Simulation summary

HISS+SOC predicts that Sr2LiAuP2 (space group Pmm2) has a theoretical smallest direct gap of 0.332 eV.
hybrid DFT (HSE06) predicts that ZrTaSi (space group P-62m) (remark: without LO-TO splitting) has a highest zone-center phonon of 461 cm-1.
DFT (r2SCAN) gives Al3GaTe8Zn2 (space group C2, monoclinic) a mean distance from the Zn site to its 4 nearest neighbours of 2.665 Å.
PBEsol+U predicts that Mg3Mn3Se2Te4 (space group P3m1, trigonal) has a largest spin moment on one atom of 4.380 μB.
hybrid DFT (HSE06) predicts that 1T-PdSe2 (-2.4% [0001] uniaxial strain) has a volume of 19.9 Å³/atom. In the lab, unstrained PdSe2 (Pbca) shows a volume of 21.20 Å³/atom (diffraction).
r2SCAN+D3(BJ) predicts that HfS4Se2Sn2 (space group Cm, monoclinic) has an electron effective mass of 0.62 m_e.
DFT-PBEsol predicts that BrMgO6Tl (space group P312, trigonal) (in the unit cell of MgTlO6I) has an elastic constant C33 of 138.4 GPa, an elastic constant C44 of 17.75 GPa, a Poisson's ratio (Hill average) of 0.333, a longitudinal speed of sound in a polycrystal of 4.666 km/s, a transverse speed of sound in a polycrystal of 2.335 km/s and an elastic Debye temperature of 338.9 K.
optB86b-vdW gives BiIn3Sn (space group P21/m, monoclinic) a theoretical band gap of 0.00 eV.
BEEF-vdW gives AlNi4Si3Y2 (space group P-4m2, tetragonal) (biaxially strained by +1.6% in the (001) plane, cell otherwise fixed) an energy relative to the unstrained cell of 6.442 meV/atom and a mean in-plane stress, positive in tension of 4.204 GPa.
BLYP gives Nb2TaMo (space group Fm-3m) a bulk modulus of 185 GPa.
DFT-PBEsol predicts that Al8CoNi4Ti (space group P2/m, monoclinic) has a volume of 13.5 Å³/atom.
DFT-PBEsol predicts that Hf2CoNiSi2Ge2 (space group Pm) (Pm order with 50% unlike pairs) has a volume of 14.3 Å³/atom.
PET-OMat-S (machine-learned potential) predicts that RhCoAl2 (space group Pm-3m) has a shear modulus (Hill average) of 93.33 GPa, a Young's modulus (Hill average) of 238.7 GPa, a highest zone-centre vibration of the computed cell of 389.4 cm⁻¹, an energy relative to the Fm-3m order of -10.65 meV/atom, a Poisson's ratio (Hill average) of 0.279 and a longitudinal speed of sound in a polycrystal of 6.543 km/s.
rev-vdW-DF2 predicts that AgH4NSe4W (space group I-4, tetragonal) has a volume of 18.2 Å³/atom.
hybrid DFT (HSE06) gives CdMg7S6Se2 (space group P3m1, trigonal) a formation energy of -1.41 eV/atom.
DFT-PBEsol predicts that BiHgP (space group R3m, rhombohedral) has a density of 9.383 g/cm³, a mean distance to the nearest neighbour of 2.814 Å, a lattice constant a of 3.914 Å, a lattice constant c of 17.63 Å and a mean distance from the Bi site to its 3 nearest neighbours of 2.735 Å.
DFT-PBEsol predicts that InAl4PSb4 (space group I-4) has a theoretical smallest direct gap of 1.342 eV.
GFN1-xTB (tight binding) gives ZrS3 (space group Cmcm) (+0.5% uniaxial strain along [001]) (remark: doubtful: it relaxed to a cell whose proportions differ from the given one's by over 8%) a hole mass (harmonic mean over directions) of 2.168 m_e, an energy relative to the unstrained cell of 0.138 meV/atom and a uniaxial stress, positive in tension of 0.451 GPa. When unstrained ZrS3 (P21/m) is measured, the hole mass is 0.87 m_e (along b, nano-ARPES).
DFT (r2SCAN) gives Ba3Mn2S6 (space group I4/mmm, tetragonal) (ferromagnetically ordered) a density of states within about 0.4 eV of the Fermi level of 0.289 states/eV per atom, a spin polarisation near the Fermi level of 74.87 % and a largest spin moment on one atom of 3.762 μB.
BEEF-vdW predicts that GeLaMn (space group P4/nmm, tetragonal) (+2% [001] uniaxial strain) has a volume of 21.8 Å³/atom.
LAK predicts that Ge4Ni6Pt (space group P3m1, trigonal) (remark: doubtful: it includes the strain energy of another functional's geometry) has a formation energy of -0.11 eV/atom.
r2SCAN+D3(BJ) predicts that C20H12N4S4 (space group C2/c, monoclinic) (at a pressure of 1 GPa) has a lowest optical phonon at the zone centre (negative if imaginary) of 30.89 cm⁻¹.
DFT (r2SCAN) gives BaCa3Sb4Sn2 (space group C2, monoclinic) (at a pressure of 1 GPa) a density of states within about 0.2 eV of the Fermi level of 0.330 states/eV per atom.
RPA@r2SCAN predicts that InPSc2 (space group R-3m, rhombohedral) has a formation energy of -0.99 eV/atom.